{"formula": "AgCsKSb", "sg": "Ama2, #40", "case": "(110) surface, 7.7 Å thick", "xc": "DFT (r2SCAN)", "computed E_g [eV]": 0.00}
{"formula": "Cu3ScY2", "sg": "P4/mmm, #123", "case": "(101) surface, 12.7 Å thick", "xc": "HISS", "computed E_g [eV]": 0.00}
{"formula": "α-PbO2-type O2Sn", "sg": "Pbcn, #60", "xc": "r²SCAN0", "computed E_g [eV]": 4.41, "experiment": "O2Sn (Pbcn): band gap = 3.74 eV (film, optical transmission)"}
{"formula": "Al3CoIrRh", "sg": "P4mm, #99", "case": "(110) surface, 8.3 Å thick", "xc": "HSEsol", "computed E_g [eV]": 0.00}